Computed values

When monoclinic Ba2Pd6BAs [C2/m] is calculated with TASK, the electronic DOS in a window of about ±0.4 eV centered on the Fermi energy is 0.439 states/eV per atom.
When P_S (site 2 of 2) in tetragonal Cd5OS4 [I-4m2] (substitution level 1/12) is calculated with DFT-PBEsol (remark: doubtful: it relaxed to a cell whose proportions differ from the given one's by over 8%), the total magnetic moment per cell is 0.966 Bohr magnetons and the largest local spin magnetic moment μ_spin is 0.288 Bohr magnetons.
We ran PBEsol+D3 on 2H delafossite AgAlO2 and found that its computed largest gap near E_F is 1.548 eV and its computed electronic gap between occupied and empty levels is 1.548 eV. In experiments on AgAlO2 (β, cristobalite type), the band gap is 2.95 eV.
We ran DFT (r2SCAN) on Fe_In in hexagonal Sc2InSe [P6_3/mmc] (substitution level 1/8) and found that its electronic DOS in a window of about ±0.4 eV centered on the Fermi energy is 0.536 states/eV per atom, its spin polarization near the Fermi level is 1.20 %, its total magnetic moment per cell is 0.329 Bohr magnetons and its largest local spin magnetic moment μ_spin is 2.718 Bohr magnetons.
When a (100) film of SrZn2As2 (film thickness ~8 Å, plane indexed on the ordered lattice, P replacing the outermost As atoms) is calculated with SG4, the IP is 3.46 eV.
We ran MACE-MPA-0 (machine-learned potential) on tetragonal Cr2Mn3Al [P4/mmm] and found that its Hill-averaged shear modulus G_H is 108.3 GPa, its Young's modulus E in the Hill approximation is 261.9 GPa, its stiffness matrix element C11 is 257.0 GPa, its stiffness matrix element C12 is 87.03 GPa, its stiffness matrix element C13 is 84.79 GPa and its stiffness matrix element C33 is 329.6 GPa.
We ran hybrid DFT (HSE06) on the (110) surface of YTi2Rh3 [P4/mmm] (8.7 Å film) and found that its electronic DOS in a window of about ±0.2 eV centered on the Fermi energy is 0.607 states/eV per atom.
We ran DFT (r2SCAN) on double perovskite Sc2MnNiO6 (remark: not the ground state) and found that its computed largest gap near E_F is 1.787 eV and its computed electronic gap between occupied and empty levels is 1.787 eV.
When RuRh4 [I4/m] is calculated with DFT-PBEsol, the electronic DOS in a window of about ±0.2 eV centered on the Fermi energy is 1.181 states/eV per atom, the Hill-averaged shear modulus G_H is 187.7 GPa, the Young's modulus E in the Hill approximation is 467.5 GPa, the stiffness matrix element C11 is 524.2 GPa, the stiffness matrix element C12 is 181.7 GPa and the stiffness matrix element C13 is 212.6 GPa.
When a (110)-oriented surface of tetragonal Sn2GeSi [I-42d] (H-passivated thin film, t = 8.6 Å) is calculated with PBEsol+D3(BJ), the computed E_gap is 0.90 eV.
We ran r2SCAN+rVV10 on tetragonal Nb3Ir4Zn [P4/mmm] and found that its electronic DOS in a window of about ±0.4 eV centered on the Fermi energy is 0.735 states/eV per atom.
We ran DFT-PBEsol on HgS [Cmc21] and found that its cell volume per atom is 25.4 Å^3/atom. Experimentally, HgS (F-43m) has a volume of 25.05 Å³/atom (diffraction).
We ran SCAN+rVV10 on monoclinic In2Ga6AsSb7 [Cm] and found that its computed electronic gap between occupied and empty levels is 0.000 eV.
When As_Be in tetragonal BeO [P4_2/mnm] (substitution level 1/16) is calculated with DFT-PBEsol, the total magnetic moment per cell is 0.999 Bohr magnetons and the largest local spin magnetic moment μ_spin is 0.385 Bohr magnetons.
We ran DFT (LDA) on W_Nb in tetragonal YNb2Al4 [I4/mmm] (substitution level 1/8) and found that its electronic DOS in a window of about ±0.4 eV centered on the Fermi energy is 0.558 states/eV per atom.
We ran hybrid DFT (HSE06) on neutral Ba_i in monoclinic Ba6PtS5 [C2/m] (36-atom supercell, referenced to the pure elements) (remark: doubtful: it includes the strain energy of another functional's geometry) and found that its formation enthalpy is 3.35 eV.